According to PBE+D3(BJ), Janus SnSSe (P3m1, No. 156) (+1% (0001) biaxial strain, out-of-plane dimension fixed) has a calculated smallest direct gap of 1.052 eV. According to TPSS, HfSiC₂ (R3m, No. 160) has a calculated smallest direct gap of 1.256 eV. At the MACE-MPA-0 (machine-learned potential) level, Ca₂NiWO₆ (I4/m, No. 87) shows a volume of 12.1 Å³/atom. As measured, Ca2NiWO6 (P21/c) has a volume of 11.50 Å³/atom (diffraction). At the DFT (r2SCAN) level, Pb₂AlTaO₆ (P4/mmm, No. 123) shows a calculated band gap of 1.86 eV. According to LAK, CdHgSSe (P3m1, No. 156) ((0001) plane strained biaxially by +2%) has an energy relative to the unstrained cell of 6.289 meV/atom and a mean in-plane stress, positive in tension of 1.733 GPa. At the PET-OMat-S (machine-learned potential) level, CoPt₂NiAl₄ (I4mm, No. 107) shows a volume of 13.4 Å³/atom. At the vdW-DF-cx level, GaInAsSb (R3m, No. 160) (under uniaxial strain of +4.5% in the [0001] direction) shows an energy relative to the unstrained cell of 15.76 meV/atom and a uniaxial stress, positive in tension of 3.773 GPa. According to DFT (PBE), SrTiO₃ (Imma, No. 74) ((001) plane strained biaxially by -0.8%) has a longest distance from Ti to its first shell of neighbours of 1.972 Å and a strain normal to the (001) plane of 0.506 %. According to DFT (PBE), a 2D slab of SnSe₂ has a lattice constant a of 3.869 Å, a mean distance to the nearest neighbour of 2.746 Å and a height between the outermost atoms of 3.193 Å. At the DFT (r2SCAN) level, NaNiAlF₆ (P321, No. 150) shows a largest spin moment on one atom of 1.790 μB. According to PET-OMat-S (machine-learned potential), Co₂RuSi₆ (P-3m1, No. 164) has an elastic constant C44 of 66.36 GPa. According to r2SCAN+D4, CsCl-type LiAg (Pm-3m, No. 221) (under uniaxial strain of +1% in the [110] direction) has a density of states within about 0.2 eV of the Fermi level of 0.274 states/eV per atom, an energy relative to the unstrained cell of 0.214 meV/atom and a uniaxial stress, positive in tension of 0.464 GPa. According to DFT (PBE), SnWO5 (Pm) has a calculated band gap of 0.41 eV. According to GLLB-SC, Te₂As₂S (C2/m, No. 12) ((100) plane strained biaxially by +2.4%) has a calculated band gap of 0.30 eV. According to PET-OMat-S (machine-learned potential), SnSi₂ (P6/mmm, No. 191) (remark: doubtful: it relaxed to a cell whose proportions differ from the given one's by over 8%) has a volume of 20.9 Å³/atom. According to PET-OMat-S (machine-learned potential), B2 FeRh (Pm-3m, No. 221) ((001) plane strained biaxially by -3%) has an energy relative to the unstrained cell of 5.572 meV/atom and a mean in-plane stress, positive in tension of -2.484 GPa.